Q: What does rev-vdW-DF2 give for FeH4Li (Cmmm, No. 65)?
A: The electronic density of states near the Fermi level (within about 0.2 eV) is 0.444 states/eV per atom, the spin polarisation in the vicinity of the Fermi level is -85.91 % and the largest on-site spin moment is 1.797 μB.

Task: estimate the PET-OMAD-S (machine-learned potential) result for Al2In (I4/mmm, No. 139).
Answer: elastic modulus C44 6.84 GPa, Poisson's ratio (Hill) 0.410, polycrystalline longitudinal elastic wave velocity v_l 3.846 km s⁻¹, v_t (polycrystal) 1.501 km s⁻¹ and elastic-constant Debye temperature T_D 188.6 K

Task: estimate the MACE-MPA-0 (machine-learned potential) result for WAl3N4 (P-6m2).
Answer: frequency of the lowest Γ-point optical mode (negative values denote imaginary frequencies) 42.45 cm^-1

Task: estimate the r²SCAN result for vysotskite (PdS) (P42/m) (at 12 GPa).
Answer: calculated bandgap energy 0.21 eV
In the lab, PdS (P42/m) at ambient pressure shows a band gap of 1.6 eV.

Q: What does r²SCAN+D3(BJ) give for B1 germanium carbide (remark: doubtful)?
A: The energy relative to the P63/mmc phase is 383.6 meV atom⁻¹.

Task: estimate the PBEsol result for O6SnSr2Zr (I4/m, No. 87) (biaxially strained by -0.75% in the (001) plane).
Answer: electron band mass 0.51 m₀

Q: What does MACE-MPA-0 (machine-learned potential) give for CdHgSTe (R3m) (at 1 GPa)?
A: The frequency of the lowest Γ-point optical mode (negative values denote imaginary frequencies) is 21.59 cm^-1.

Q: What does PBEsol give for titanium monosilicide (Cmmm, No. 65) (+1.6% biaxial strain parallel to (010), zero out-of-plane strain)?
A: The frequency of the lowest Γ-point optical mode (negative values denote imaginary frequencies) is 141.7 cm^-1.

Q: What does r²SCAN give for CrTiHfN3 (P3m1)?
A: The electronic density of states near the Fermi level (within about 0.2 eV) is 0.336 states/eV per atom, the spin polarisation in the vicinity of the Fermi level is -5.07 % and the largest on-site spin moment is 2.486 μB.

Q: What does r²SCAN give for ordered PbSn0.5Ge0.5 (P-4m2, No. 115) (-3% [110] uniaxial strain)?
A: The volume is 35.0 Å^3/atom.

Q: What does r²SCAN give for NbO6ScSr2 (I4/m, No. 87) (+3% [100] uniaxial strain)?
A: The c is 8.119 Å, the ρ is 5.083 g/cm³, the average distance from each atom to its closest neighbor is 2.127 Å, the shortest Sr–neighbor distance in the first coordination shell is 2.622 Å, the largest Sr–ligand distance in the first coordination shell is 2.922 Å and the strain averaged over the two transverse directions is -0.677 %.

Q: What does rigid-ion Morse (force field) give for ordered Sn0.5Si0.5O2 (Pmn21, No. 31)?
A: The volume is 10.1 Å^3/atom.

Q: What does PET-OMAD-S (machine-learned potential) give for Mg5O6Zn (C2/m, No. 12)?
A: The volume is 9.4 Å^3/atom.

Q: What does LDA give for ordered SnGe0.5Si1.5N4 (Pm, No. 6)?
A: The electron band mass is 0.36 m₀.

Task: estimate the LDA result for GeO2Pb (P4/nmm, No. 129).
Answer: electron band mass 0.36 m₀

Task: estimate the LAK result for FeNi2 (Cmcm).
Answer: magnetization M 1.50 μB per atom
As measured, FeNi2 (alloy, Fm-3m) has a saturation moment per atom of 1.444 μB (2 K, SQUID).

Q: What does PBE give for Mg2ScV (Pmmm, No. 47) (spin-polarized, FM)?
A: The polycrystalline longitudinal elastic wave velocity v_l is 5.759 km s⁻¹, the v_t (polycrystal) is 3.196 km s⁻¹ and the elastic-constant Debye temperature T_D is 385.1 K.

Task: estimate the PBEsol result for tetragonal strontium acetylide (I4/mmm, No. 139) (+2% [001] uniaxial strain).
Answer: strain energy 3.761 meV atom⁻¹ and uniaxial stress σ (positive in tension) 3.314 GPa

Task: estimate the PBEsol result for Ge2N4Si (I-42d, No. 122) (biaxially strained by -2.4% in the (001) plane).
Answer: cell length a 6.596 Å, c 6.824 Å, ρ 5.131 g/cm³, average distance from each atom to its closest neighbor 1.772 Å, shortest Ge–neighbor distance in the first coordination shell 1.845 Å and largest Ge–ligand distance in the first coordination shell 1.851 Å

Task: estimate the PBE result for OsFeSb3As (Pm).
Answer: volume 20.3 Å^3/atom

Task: estimate the PBE result for TiNbRu2 (P4/mmm) (-1% biaxial strain in the (001) plane).
Answer: volume 15.3 Å^3/atom

Task: estimate the PBEsol result for ordered ZnS0.5Se0.5 (R3m, No. 160) (under 3 GPa).
Answer: relative change in volume ΔV/V_0 -3.743 %

Q: What does PBEsol give for t-lanthanum orthoniobate (biaxially strained by -1.5% in the (001) plane)?
A: The cell length a is 5.292 Å, the c is 11.67 Å, the ρ is 6.011 g/cm³, the average distance from each atom to its closest neighbor is 1.960 Å, the shortest La–neighbor distance in the first coordination shell is 2.448 Å and the largest La–ligand distance in the first coordination shell is 2.494 Å.
When unstrained LaNbO4 (monoclinic, C2/c) is measured, the density is 5.906 g/cm³ (powder, X-ray density, XRD unit cell).

Q: What does PBE give for gamma′-Co3Nb?
A: The cell length a is 3.630 Å, the ρ is 9.366 g/cm³, the average distance from each atom to its closest neighbor is 2.567 Å, the shortest Co–neighbor distance in the first coordination shell is 2.567 Å and the largest Co–ligand distance in the first coordination shell is 2.567 Å.